Simulation summary

| formula | symmetry | system | functional | remark | calculated widest gap near the Fermi level [eV] | calculated gap between filled and empty levels [eV] | observed |
|---|---|---|---|---|---|---|---|
| NaReO4 (sodium rhenate(VII)) | C2/c, no. 15 | neutral vacant sodium site (Va_Na), simulation box of 24 atoms | PBEsol | doubtful: it relaxed to a cell whose proportions differ from the given one's by over 8% | 3.505 | 0.000 | - |
| Zr3Si3N8 | R3 | - | RPBE | - | 2.569 | 2.569 | - |
| Ge2Si | C2/m | Al substituting for Si, 8.33% Al | PBE | - | 0.403 | 0.000 | - |
| BAl3N4 | P-43m | - | HSEsol | - | 4.565 | 4.565 | - |
| Mg2ZnO3 | P21/m, no. 11 | neutral vacant oxygen site (Va_O) (next to 3 Mg and 3 Zn), simulation box of 24 atoms | PBE0@PBE | - | 4.006 | 4.006 | - |
| Bi3SbSe6 | - | nanosheet | HSE06 | - | 1.237 | 1.237 | - |
| CdZnTe2 | P3m1, no. 156 | at a (0001) biaxial strain of +2% | mBJ | - | 1.806 | 1.806 | - |
| CsYCdSe3 | Cmcm, no. 63 | neutral vacant selenium site (Va_Se) (4-fold site), simulation box of 36 atoms | PW91 | - | 1.750 | 1.750 | CsYCdSe3 (Cmcm): optical gap = 2.54 eV (for light along the 11.1 Å axis, at an unstated temperature, by optical absorption, on a single crystal) |
| cuprite (dicopper oxide) | - | neutral vacant oxygen site (Va_O), simulation box of 24 atoms | revPBE+D3(BJ) | - | 0.999 | 0.999 | undoped Cu2O (Pn-3m): band gap = 2.1 eV (298 K) |
| Mg2GeSiO6 | R3 | - | PBE | - | 4.407 | 4.407 | - |
| gaspéite (nickel(II) carbonate) | - | zinc atom occupying a nickel lattice site (Zn_Ni), sublattice concentration 1/8 | LDA | - | 1.277 | 1.277 | - |
| Sc2GaAlO6 | Cm, no. 8 | - | r2SCANh | - | 4.374 | 4.374 | - |